Simulation summary

GGA-PBEsol gives Cs2F6Pb in P-3m1 (at 4.5 GPa) a calculated direct gap Eg,dir of 3.785 eV.
DD-RSH-CAM gives Ga2InN3 in I-4m2 ([001] axis strained uniaxially by -1.5%) (remark: doubtful: the k-mesh, or the interpolation on it, may be too coarse) a calculated direct gap Eg,dir of 1.882 eV.
HSE predicts that MgNb2O6 (magnesium niobate) in C2/m has a calculated direct gap Eg,dir of 5.629 eV and a harmonic average of the effective mass of holes over crystal directions of 2.336 m0. In the lab, MgNb2O6 (Pbcn) shows an optical gap of 4.2 eV (single crystal, 15 K, optical absorption edge).
HSE gives CsInSe2 in I-4m2 (cell parameters taken from CsInTe2) a calculated direct gap Eg,dir of 1.392 eV.